hexagonal diamond Si in P63/mmc was studied in EDIP (force field), where its volume equals 20 Å³/atom. When Si (Fd-3m) is measured, the volume is 20.02 Å³/atom (300 K, diffraction). Rb4Br3F in Pm-3m was studied in GGA-PBEsol (remark: doubtful), where its hole mass (harmonic mean over directions) equals 6.025 m_e. Within GGA-PBEsol, zinc-blende CdSe in F-43m (external pressure of 1.5 GPa) is found to have a volume of 27 Å³/atom. Measurements on CdSe (P63mc) at ambient pressure find a volume of 28.05 Å³/atom (diffraction). Within GGA-PBEsol, TlBiS2 in R-3m (at 2 GPa) is found to have a shear modulus (Hill average) of 26.82 GPa, a Young's modulus (Hill average) of 69.50 GPa, an elastic constant C11 of 98.40 GPa, an elastic constant C12 of 31.94 GPa, an elastic constant C13 of 44.81 GPa and an elastic constant C33 of 72.27 GPa. Within DFT-LDA, GaAl2P2Sb in P3m1 (under uniaxial strain of +2% in the [0001] direction) (remark: doubtful: the gap is so narrow that the bands may be crossed or inverted) is found to have a theoretical band gap of 0.1 eV. epsilon-HfH2 in I4/mmm (-0.8% biaxial strain in the (001) plane) was studied in RPBE, where its volume equals 9 Å³/atom. Experiment gives unstrained HfH2 (I4/mmm) a volume of 8.79 Å³/atom (diffraction). beta-NaN3 (+1.6% equibiaxial strain in (0001)) was studied in r²SCAN, where its volume equals 15 Å³/atom. ordered InSb0.25P0.75 in P-43m was studied in mBJ, where its mean electron mass equals 0.10 m_e. Within HSE, half-Heusler ScPtSb in F-43m is found to have a theoretical band gap of 1.0 eV. InP was studied in WC, where its mean electron mass equals 0.06 m_e. In experiments on it, the electron mass is 0.077 m_e (zincblende, 300 K). ordered GeS0.5Te0.5 in R3m (+1% equibiaxial strain in (0001)) was studied in DFT-LDA, where its theoretical smallest direct gap equals 0.585 eV. ZnSe (-2% equibiaxial strain in (001)) was studied in PBE0@PBE, where its theoretical band gap equals 3.1 eV. Experiment gives unstrained ZnSe (zincblende, F-43m) a band gap of 2.7 eV (298 K). rock-salt CaO in Fm-3m was studied in HSE03, where its theoretical band gap equals 5.0 eV. In the lab, CaO (Fm-3m) shows a band gap of 7.0 eV. L12 Ni3Ge in Pm-3m was studied in PET-OMAD-S (machine-learned potential) (remark: without LO-TO splitting), where its top optical phonon equals 293 cm-1. Within GGA-PBEsol, O3-LiCoO2 (+1.2% equibiaxial strain in (0001)) (remark: doubtful) is found to have a theoretical smallest direct gap of 0.992 eV. AlBN2 in R3m (+1.5% equibiaxial strain in (0001)) was studied in MS2, where its mean electron mass equals 0.40 m_e. Within PET-OMat-S (machine-learned potential), NiCuAl3 in P3m1 is found to have a bulk modulus of 120 GPa. Within GGA-PBEsol, ZrCu2Zn in Fm-3m is found to have an elastic constant C44 of 64.54 GPa, a Poisson's ratio (Hill average) of 0.350, a longitudinal speed of sound in a polycrystal of 4.944 km/s, a transverse speed of sound in a polycrystal of 2.376 km/s and an elastic Debye temperature of 327.0 K. rutile-type RuO2 (+1% equibiaxial strain in (001)) was studied in GGA-PBEsol (remark: doubtful), where its resistivity from phonons at 300 K (in the basal plane) equals 51.81 μΩ cm, its resistivity from phonons at 300 K (along c) equals 53.33 μΩ cm, its electron-phonon coupling constant λ equals 1.894 and its electrons' mean free path at 300 K equals 4.143 nm. Measurements on unstrained RuO2 (P42/mnm) find a resistivity of 36 μΩ cm (along c, 295 K, AC four-probe). Measurements on unstrained RuO2 (rutile, P42/mnm) find a resistivity of 35 μΩ cm (300 K). Within GLLB-SC, HInO2 in Pmn21 is found to have a theoretical band gap of 4.1 eV. Experiment gives it an optical gap of 3.7 eV (at an unstated temperature, by diffuse reflectance, on a powder). Within GGA-PBE, β-CsCl is found to have a volume of 44 Å³/atom. As measured, it has a volume of 43.24 Å³/atom (diffraction). Within HSE06@PBE, cubic antiperovskite Ca3NSb (lattice parameters set to Ca3NBi values) is found to have a theoretical smallest direct gap of 1.355 eV. Within MACE-MPA-0 (machine-learned potential), NbTaN2 in P-3m1 is found to have a shear modulus (Hill average) of 166.1 GPa, a Young's modulus (Hill average) of 436.9 GPa, an elastic constant C11 of 626.9 GPa, an elastic constant C12 of 286.6 GPa, an elastic constant C13 of 257.6 GPa and an elastic constant C33 of 690.9 GPa. Within MACE-MPA-0 (machine-learned potential), B2 CuZn (+1% equibiaxial strain in (111)) is found to have an energy relative to the unstrained cell of 1.981 meV/atom and a mean in-plane stress, positive in tension of 2.395 GPa.